Calculated properties

1. CeRu3Al2 (space group P-3m1): DFT (r2SCAN) V/N 15 Å³/atom
2. K2Na4(O2)3 (space group P-6m2): hybrid DFT (HSE06) V/N 15 Å³/atom
3. Ta2CoNi2 (space group I4/mmm): DFT (r2SCAN) V/N 14 Å³/atom
4. LiNbN2 (space group P3m1): DFT (r2SCAN) V/N 11 Å³/atom
5. CeBiThF4 (space group P6_3mc): r2SCAN+U V/N 18 Å³/atom
6. IrSeI (space group P3m1): optB86b-vdW V/N 24 Å³/atom
7. wurtzite-derived zinc antimony nitride: hybrid DFT (HSE06) V/N 13 Å³/atom
8. Zr5Sb3S (space group P6_3/mcm): DFT (r2SCAN) V/N 21 Å³/atom
9. NaCrVF6 (space group Pc): DFT (r2SCAN) V/N 12 Å³/atom
10. Sb2O3 (space group Cmc21), no spin: r2SCAN+rVV10 V/N 17 Å³/atom [observed: Sb2O3 (Fd-3m): volume 17.34 Å³/atom (diffraction)]
11. lithium metasilicate (space group Cmc2_1): r2SCAN+D4 V/N 10 Å³/atom [observed: volume 9.84 Å³/atom (diffraction)]
12. Rb2CdSi4S10 (space group I-4): r2SCAN+rVV10 V/N 28 Å³/atom
13. manganese hexafluorozirconate (space group Imma): DFT (r2SCAN) V/N 22 Å³/atom
14. CsHgScTe3 (space group Cmcm): HSEsol V/N 34 Å³/atom
15. AgIrF7 (space group Imma): DFT (PBE) V/N 22 Å³/atom [observed: AgIrF7 (Pnma): volume 15.35 Å³/atom (diffraction)]
16. Cs3Mo2I9 (space group P-3m1): r2SCAN+rVV10 V/N 40 Å³/atom [observed: Cs3Mo2I9 (P63/mmc): volume 40.18 Å³/atom (diffraction)]
17. Mn2CoH5O (space group I4mm): r2SCAN+rVV10 V/N 8 Å³/atom
18. MgNiFeO4 (space group Imma): r2SCAN+U V/N 10 Å³/atom
19. Li2Cr3SnO8 (space group R-3m): DFT (r2SCAN) V/N 11 Å³/atom
20. Ba5Al16S29 (space group P1): HSEsol V/N 23 Å³/atom
21. PbGe2O6 (space group P-31m): HSEsol V/N 10 Å³/atom
22. LiCuGe3Te4 (space group R3m): r2SCAN+D4 V/N 25 Å³/atom
23. H2SiO2 (space group P4_12_12): DFT (r2SCAN) V/N 10 Å³/atom
24. Eu2AlF7 (space group P-1): DFT (PBE) V/N 15 Å³/atom
25. PdTeI (space group P4_2/mmc): DFT (r2SCAN) V/N 30 Å³/atom
26. Ba2AuAs (space group Fm-3m): DFT (r2SCAN) V/N 32 Å³/atom
27. RbClO4 (space group P42/nmc): DFT (r2SCAN) V/N 17 Å³/atom [observed: RbClO4 (Pnma): volume 16.82 Å³/atom (diffraction)]
28. KAcSn2O6 (space group P4/mmm): r2SCAN+rVV10 V/N 14 Å³/atom
29. Pb2CdWO6 (space group R3): DFT (r2SCAN) V/N 14 Å³/atom
30. cesium hexachloropalladate(IV) (space group Fm-3m): r2SCAN+rVV10 V/N 29 Å³/atom
31. LiIn2F7 (space group Cmme): DFT (r2SCAN) V/N 16 Å³/atom
32. Mg5Ag (space group P6_322): DFT (r2SCAN) V/N 21 Å³/atom